First-principles data

Task: estimate the GGA-PBE result for CrB-type strontium monosilicide [#63] (-1.2% biaxial strain in the (100) plane).
Answer: lattice constant a 4.849 Å, lattice constant b 11.25 Å, lattice constant c 3.998 Å, density 3.523 g/cm³, mean distance to the nearest neighbour 2.863 Å and shortest distance from Sr to its first shell of neighbours 3.254 Å
When SrSi (Cmcm) is measured, a = 4.826, b = 11.337, c = 4.052 Å (on the paper's own axes). When unstrained SrSi (Cmcm) is measured, the density is 3.49 g/cm³ (X-ray).

Task: estimate the r2SCAN meta-GGA result for WRuN2 [#156] (at 10 GPa).
Answer: lattice constant a 2.856 Å, lattice constant c 11.26 Å, density 13.07 g/cm³, mean distance to the nearest neighbour 2.065 Å and mean distance from the W site to its 6 nearest neighbours 2.129 Å

Task: estimate the GGA-PBE result for BaGaAlTe4 [I222].
Answer: lattice constant a 6.760 Å, lattice constant b 8.643 Å, lattice constant c 8.699 Å, density 4.864 g/cm³ and mean distance to the nearest neighbour 2.799 Å

Q: What does GGA-PBEsol give for V3Co [#223]?
A: The lattice constant a is 4.590 Å, the density is 7.271 g/cm³ and the mean distance to the nearest neighbour is 2.363 Å.
Experimentally, V3Co (Pm-3n) has a = 4.675 Å (cubic).

Task: estimate the GGA-PBEsol result for Na2H2OTe [#6] (-1% uniaxial strain along [010]).
Answer: lattice constant a 4.559 Å, lattice constant b 4.636 Å, lattice constant c 4.988 Å, density 3.018 g/cm³, mean distance to the nearest neighbour 1.664 Å and shortest distance from Na to its first shell of neighbours 2.310 Å

Task: estimate the GGA-PBEsol result for Mo2Co [#225] (at 1.5 GPa).
Answer: lattice constant a 5.652 Å, density 9.229 g/cm³, mean distance to the nearest neighbour 2.447 Å, shortest distance from Co to its first shell of neighbours 2.447 Å, longest distance from Co to its first shell of neighbours 2.447 Å and change in volume -0.623 %

Q: What does GGA-PBE give for TiVO3 [#148] (+2% biaxial strain in the (0001) plane) (remark: not the ground state)?
A: The lattice constant a is 5.139 Å, the lattice constant c is 13.77 Å, the density is 4.646 g/cm³, the mean distance to the nearest neighbour is 1.997 Å, the shortest distance from Ti to its first shell of neighbours is 1.984 Å and the longest distance from Ti to its first shell of neighbours is 2.107 Å.

Task: estimate the PBE+D3(BJ) result for Sn2SSe3 [P3m1].
Answer: lattice constant a 3.793 Å, lattice constant c 11.89 Å, density 5.678 g/cm³ and mean distance to the nearest neighbour 2.683 Å

Q: What does GGA-PBE give for Ta2WN3 [#174] (-2.25% uniaxial strain along [0001])?
A: The lattice constant a is 5.231 Å, the lattice constant c is 2.852 Å, the density is 14.44 g/cm³, the mean distance to the nearest neighbour is 2.082 Å, the shortest distance from N to its first shell of neighbours is 2.047 Å and the longest distance from N to its first shell of neighbours is 2.161 Å.

Q: What does r2SCAN meta-GGA give for Si7C [#38]?
A: The lattice constant a is 3.645 Å, the lattice constant b is 7.356 Å, the lattice constant c is 10.39 Å, the density is 2.485 g/cm³, the mean distance to the nearest neighbour is 2.143 Å and the shortest distance from Si to its first shell of neighbours is 1.994 Å.

Task: estimate the rev-vdW-DF2 result for GeBi3SbSe7 [#156].
Answer: lattice constant a 4.118 Å, lattice constant c 22.43 Å, density 6.929 g/cm³ and mean distance to the nearest neighbour 2.875 Å

Task: estimate the GGA-PBE result for RuSeTe [#31].
Answer: lattice constant a 3.939 Å, lattice constant b 5.128 Å, lattice constant c 6.249 Å, density 8.093 g/cm³ and mean distance to the nearest neighbour 2.551 Å

Q: What does PBE+U give for monoclinic KGdW?
A: The lattice constant a is 11.13 Å, the lattice constant b is 10.79 Å, the lattice constant c is 7.468 Å and the β of the conventional cell is 130.6 °.
Experimentally, it has a = 10.652, b = 10.374, c = 7.582 Å (single crystal, single-crystal X-ray diffraction, on the paper's own axes).

Task: estimate the DFT-LDA result for AuCuO [#67] (at 1.5 GPa) (remark: doubtful).
Answer: lattice constant a 6.004 Å, lattice constant b 6.882 Å, lattice constant c 4.112 Å and longest distance from O to its first shell of neighbours 2.017 Å

Q: What does GGA-PBEsol give for NaLiAs2Se4 [Cm] (+1% uniaxial strain along [010])?
A: The lattice constant a is 5.580 Å, the lattice constant b is 5.537 Å, the lattice constant c is 11.66 Å, the density is 4.580 g/cm³, the mean distance to the nearest neighbour is 2.472 Å and the shortest distance from As to its first shell of neighbours is 2.330 Å.

Task: estimate the GGA-PBEsol result for TiTaO4 [#115] (at 12 GPa).
Answer: lattice constant a 3.415 Å, lattice constant c 4.902 Å, density 8.508 g/cm³, mean distance to the nearest neighbour 1.973 Å, shortest distance from Ti to its first shell of neighbours 1.978 Å and longest distance from Ti to its first shell of neighbours 1.978 Å